Task: estimate the PW91 result for the (010) surface of LaBa2TaO6 in C2/m (9.1 Å film) (remark: doubtful: it includes the strain energy of another functional's geometry).
Answer: surface energy σ 1.19 J m-2

Task: estimate the SevenNet-l3i5 (machine-learned potential) result for orthorhombic TaNbAsP in Imm2.
Answer: softest optical mode frequency at q = 0 (negative if unstable) 119.5 cm⁻¹

Task: estimate the PBE result for the tetragonal BTaO4(110) surface in I41/amd (8.8 Å film).
Answer: E_vac − E_VBM 8.09 eV

Task: estimate the rSCAN result for cubic Pb (elemental lead) in Im-3m.
Answer: V/N 31.1 Å³/atom
Measurements on Pb (Fm-3m) find a volume of 30.33 Å³/atom (diffraction).

Task: estimate the PBEsol result for N substituting for O (5-fold site) in Li7BiO6 in R3 (1 in 12).
Answer: cell length a 5.631 angstrom, lattice constant c 15.17 angstrom, avg. dopant–NN distance (5 neighbors) 2.089 angstrom and volumetric strain based on volume per atom 1.476 %

Task: estimate the PBE result for a neutral Sc-site vacancy (VSc) in orthorhombic YScInN3 in Cmmm (24-atom cell).
Answer: mean radial displacement of the defect's first coordination shell (positive outward) 0.208 angstrom and maximum displacement of a host atom from its unrelaxed position 0.295 angstrom

Task: estimate the PBEsol result for trigonal NiCuAl3 in P3m1.
Answer: V/N 14.0 Å³/atom

Task: estimate the MACE-MPA-0 (machine-learned potential) result for V2MnFe in P4/mmm.
Answer: VRH shear modulus G 95.23 GPa, VRH Young's modulus 248.3 GPa, second-order elastic constant C11 345.6 GPa, second-order elastic constant C12 139.0 GPa, second-order elastic constant C13 143.2 GPa and second-order elastic constant C33 354.5 GPa

Task: estimate the optB88-vdW result for Zn at a substitutional site (ZnCu) in hcp copper in P63/mmc (under -1.2% of biaxial strain in the (0001) plane, 6.25% Zn).
Answer: density of states within about 0.4 eV of the Fermi energy 0.303 states/eV per atom

Task: estimate the PBEsol result for neutral O in an interstitial position (O_i) in rhombohedral Al2CS in R3m (28-atom cell).
Answer: maximum displacement of a host atom from its unrelaxed position 0.526 angstrom

Task: estimate the PBEsol result for a neutral Br-site vacancy (VBr) in cubic Cs2AgYBr6 in Fm-3m (30-atom cell).
Answer: mean radial displacement of the defect's first coordination shell (positive outward) -0.870 angstrom and maximum displacement of a host atom from its unrelaxed position 1.574 angstrom

Q: What does WC give for hexagonal Mn2BiAs in P-6m2?
A: The density of states within about 0.2 eV of the Fermi energy is 0.565 states/eV per atom, the ⟨vF⟩ is 4.002 10⁵ m/s, the spin polarization near the Fermi level is 4.08 % and the largest on-site spin moment is 3.065 μ_B.

Q: What does PBEsol give for a Sb substitutional on Pb (SbPb) (site 1 of 2) in rhombohedral Pb4SnSe5 in R-3m (8.33% Sb)?
A: The cell length a is 4.269 angstrom, the lattice constant c is 53.05 angstrom, the avg. dopant–NN distance (6 neighbors) is 2.920 angstrom and the volumetric strain based on volume per atom is -0.582 %.

Q: What does LDA give for an In substitutional on Hf (InHf) in rhombohedral CdHfO3 (cadmium hafnate) in R3c (1 in 6) (remark: doubtful)?
A: The net spin magnetization integrated over the cell is 0.002 μ_B and the largest on-site spin moment is 0.000 μ_B.

Q: What does PBEsol give for the orthorhombic Sn3Si2CGe4(100) surface in Imm2 (4.0 Å film)?
A: The average nearest-neighbor distance is 2.293 angstrom, the slab thickness between the outermost nuclei is 2.866 angstrom and the shortest interatomic contact is 1.844 angstrom.

Task: estimate the revPBE result for MoW3O8 in P-6m2 (remark: doubtful: it includes the strain energy of another functional's geometry).
Answer: heat of formation -1.85 eV atom⁻¹